Simulation summary

According to Stillinger-Weber (force field), the (10-10) surface of Cd5ZnSe6 [No. 157] (19.1 Å film) has a surface formation energy of 0.79 J/m².
According to PBEsol, Zn substituting for Ag (next to 9 Ag and 3 Au) in AuAg5 [P-62m] (1 in 30) (remark: doubtful) has a DOS within ~0.4 eV of E_F of 0.292 states/eV per atom.
At the PBEsol level, a film, in (0001) orientation, of NbCo3 (about 14 Å thick) shows a WF of 4.91 eV.
According to r2SCAN, the v_O^{0} defect (site 2 of 3) in ordered KTa0.5Nb0.5O3 [No. 44] (30-atom cell) (remark: doubtful: the moment doesn't fit the electron count, so bands are partly filled on this k-mesh) has a net magnetic moment of the simulation cell (spin only) of 1.026 Bohr magnetons and a largest local magnetic moment (spin contribution) of 0.116 Bohr magnetons.
According to SevenNet-0+D3(BJ) (machine-learned potential), the v_Sb^{0} defect (site 1 of 4) in Ga5Al2Sb7 [No. 1] (28-atom cell, from the pure elements) has a formation energy of 2.19 eV.
According to PBEsol, GaTaO4 [No. 60] has a calculated largest spacing between adjacent energy levels near the Fermi level of 2.981 eV and a calculated energy gap between occupied and unoccupied states of 2.981 eV. Experimentally, GaTaO4 (P2/c) has a band gap of 4.61 eV (powder, diffuse reflectance).
According to r2SCAN+D4, the (100) surface of ordered Mg0.25Zn0.75O [No. 139] (8.5 Å film) has a calculated band gap of 1.71 eV. In the lab, Mg0.25Zn0.75O (alloy, wurtzite, P63mc) shows a band gap of 3.8 eV (film, 300 K, optical absorption).
At the PBEsol level, the Cl_O defect (next to 2 Al and 1 As) in AlAsO4 [No. 65] (1 in 32) shows a ΔE_sub of 5.27 eV.
At the LDA level, the (100) surface of MoGeSi [No. 129] (8.5 Å film) shows a DOS within ~0.2 eV of E_F of 0.508 states/eV per atom.
At the PBEsol level, the (001) surface of BaPdSn [No. 198] (7.1 Å film) shows an average nearest-neighbor distance of 2.706 Å, a z_max − z_min of the slab's atomic positions of 5.495 Å and a shortest interatomic distance d_min of 2.576 Å.
At the r2SCAN level, a neutral Al vacancy (next to 10 Mg) in BaMg9Al3 [P-1] (26-atom cell) shows a mean outward relaxation of the nearest neighbours around the defect of -0.010 Å and a largest host-atom relaxation distance of 0.101 Å.
At the HSE06 level, the (010) surface of ordered Cd0.5Zn0.5S0.5Se0.5 [No. 6] (10.1 Å film) shows a calculated band gap of 2.76 eV. When Cd0.5Zn0.5S0.5Se0.5 (wurtzite, P63mc) is measured, the band gap is 2.45 eV (film, 300 K, optical transmission).
According to r2SCAN+D3(BJ), the (111) surface of Mg2Rh6C [Fm-3m] (18.1 Å film) has a DOS within ~0.2 eV of E_F of 0.718 states/eV per atom.
According to HSE06+D3, ZrSn2Se6 [No. 162] has a calculated band gap of 0.93 eV.
At the PBEsol level, the Pb_In defect (next to 8 In and 4 Y) in YScIn6 [No. 123] (1 in 24) shows a DOS within ~0.4 eV of E_F of 0.424 states/eV per atom.
At the PBEsol+DMFT level, Cu3NiTe3Se [No. 160] shows a maximum dynamically screened moment of a d shell in the paramagnetic state of 0.169 Bohr magnetons, a largest instantaneous d-electron local moment of 1.067 Bohr magnetons and a quasiparticle mass enhancement factor m*/m_b of 1.214.